DFT results

Crystal & Symmetry & Functional & Result & experimental value \\
\hline
Li2HgPdF8 & #65 & r²SCAN & hole mass (along a) 1.3 m_e; hole mass (along c) 2.0 m_e; hole mass (along b) 10 m_e & - \\
AuSe2Br6 & #2 & HSE06 & sizes of the largest moments within atomic spheres (Au) 0.29 μB & - \\
BaCuZnF7 & P21/c & r²SCAN & hole mass (at 9° from the normal to the ab plane) 13 m_e; hole mass (at 9° from a) 42 m_e & - \\
Fr2CuMnS4 & #70 & r2SCAN+rVV10 & electron density of states mass 1.0 m_e; effective density of conduction states at 300 K 2.6e+19 per cm³; distance to the next conduction band of its spin 0.00 eV; distance to the conduction bottom of the other spin 0.95 eV; hole mass 0.96 m_e; hole density of states mass 2.9 m_e & - \\
Ca3Mg2Cu7 & #166 & r²SCAN & volume 18 Å³/atom & - \\
Mn6RhPt & #123 & r²SCAN & magnetisation 0.73 T; spin polarisation at Fermi level -43 % & - \\
PtRhTe3 & #166 & r2SCAN+rVV10 & shear modulus 23.9 GPa; Young's modulus 63.7 GPa; Poisson ratio 0.33; density 9.60 g/cm³; hydrostatic bulk modulus 57.8 GPa; universal anisotropy index 1.4 & - \\
Cu2CoB2O6 & #14 & r2SCAN+U & volume 10 Å³/atom & volume = 9.90 Å³/atom (diffraction) \\